Computed values

Q: What does PBEsol+D3(BJ) give for orthorhombic SiS₂ (uniaxial [100] strain of +3%, laterally clamped) (remark: doubtful: it relaxed to a cell whose proportions differ from the given one's by over 8%)?
A: The wavenumber of the lowest-lying optical phonon at the Brillouin zone centre (negative if imaginary) is 79.87 cm-1.

Task: estimate the r2SCAN+D3(BJ) result for MgVI₄ (space group R3̄m, #166) (+2.4% [112̄0] uniaxial strain).
Answer: net magnetization 0.50 μB/atom

Q: What does HSE06 give for Mg2CdZnSe4 (space group Cm)?
A: The formation enthalpy is -1.11 eV/atom.

Task: estimate the mBEEF result for TaNbWC₂ (space group P2/m, #10) (remark: doubtful: it includes the strain energy of another functional's geometry).
Answer: TaNb₂C₂–TaW₂C₂ mixing energy (R3̄m endmembers as reference) -6.431 meV atom⁻¹

Task: estimate the rVV10 result for CO₂ (space group R3̄c, #167) (under 1 GPa) (remark: without LO-TO splitting).
Answer: ω_max(Γ) 2319 cm-1
In the lab, CO2 (alpha-CO2 (cubic), Pa-3) shows a highest zone-centre phonon of 2344 cm⁻¹ (film, 65 K, infrared transmission spectroscopy).

Q: What does LDA give for Ca4Zn (space group I4/mmm)?
A: The DOS within ~0.4 eV of E_F is 1.050 states/eV per atom.

Q: What does CHGNet 0.3.0+D3(BJ) (machine-learned potential) give for In₃Ga₃Sb₂P₄ (space group Cm, #8) (+1.6% (001) biaxial strain, out-of-plane dimension fixed)?
A: The wavenumber of the lowest-lying optical phonon at the Brillouin zone centre (negative if imaginary) is 20.07 cm-1.

Q: What does HISS give for Ta3ZrVN5 (space group P3m1)?
A: The computed band-gap energy is 0.00 eV.

Q: What does PBEsol give for chalcopyrite MgSiAs₂ (space group I4̄2d, #122) (under 0.5 GPa)?
A: The computed band-gap energy is 1.03 eV.
When MgSiAs2 (I-42d) at ambient pressure is measured, the band gap is 1.83 eV.

Task: estimate the HSE06 result for RhPtAl2 (space group I4/mmm) (remark: doubtful: it includes the strain energy of another functional's geometry).
Answer: formation enthalpy -1.23 eV/atom

Q: What does HSE06 give for TiGe (space group P213)?
A: The mean atomic volume is 16.1 Å^3/atom.

Q: What does HSE06 give for ordered Sn₀.₄Ge₀.₆S₀.₄Te₀.₆ (space group Cm, #8)?
A: The mean atomic volume is 26.9 Å^3/atom.

Task: estimate the HSE06 result for In₄HgSeTe₂ (space group P2/m, #10) (under 1 GPa).
Answer: mean atomic volume 27.7 Å^3/atom

Task: estimate the r2SCAN-L result for Li₃Ag₂AuAt₆ (space group P31m, #157).
Answer: average electron effective mass 0.16 m_e

Task: estimate the PBEsol result for ScIn2AlN4 (space group R-3m).
Answer: reciprocal of the direction-averaged inverse hole effective mass 0.575 m_e, arithmetic mean of the Voigt and Reuss shear moduli 117.0 GPa, isotropic Young's modulus in the Voigt–Reuss–Hill (VRH) scheme 294.7 GPa, second-order elastic constant C11 382.5 GPa and second-order elastic constant C12 131.9 GPa

Q: What does PBEsol give for ordered AlP₀.₅As₀.₅ (space group P4̄m2, #115) (-3% (110) biaxial strain, out-of-plane dimension fixed)?
A: The strain-induced change in total energy is 23.14 meV atom⁻¹ and the average in-plane normal stress (+ tensile, − compressive) is -6.046 GPa.